Q: What does PET-OMAD-S (machine-learned potential) give for orthorhombic ordered Si0.5Ge0.125Sn0.375 (Cmm2)?
A: The bulk modulus is 62 GPa.

As measured, unstrained MoN (P63mc) has a volume of 10.01 Å³/atom (diffraction).
Task: estimate the DFT-PBEsol result for hexagonal MoN (P6_3/mmc) ((0001) in-plane biaxial strain of -2%).
Answer: volume 9.5 Å³ per atom

Q: What does DFT-HSE06 give for AuI (P63mc)?
A: The calculated smallest direct gap is 0.266 eV.

Task: estimate the DFT-PBE result for NaAuTe (P63/mmc) (+1% uniaxial strain along [0001]).
Answer: lowest optical phonon at the zone centre (negative if imaginary) 14.37 cm⁻¹

Task: estimate the DFT-PBEsol result for a 2D form of MgBi2Se4 (lattice parameters set to MgIn2Se4 values).
Answer: electron affinity 4.54 eV

Experimentally, MgGeO3 (C2/c) has a volume of 10.88 Å³/atom (293 K, diffraction).
Q: What does rigid-ion Morse (force field) give for MgGeO3 (R32)?
A: The volume is 9.8 Å³ per atom.

Task: estimate the LAK result for a 2D form of BiSbSeTe2 (remark: doubtful).
Answer: ionization energy 5.44 eV

Q: What does PET-OMat-S (machine-learned potential) give for trigonal PdAu3Cu (P3m1)?
A: The formation energy is 0.15 eV per atom.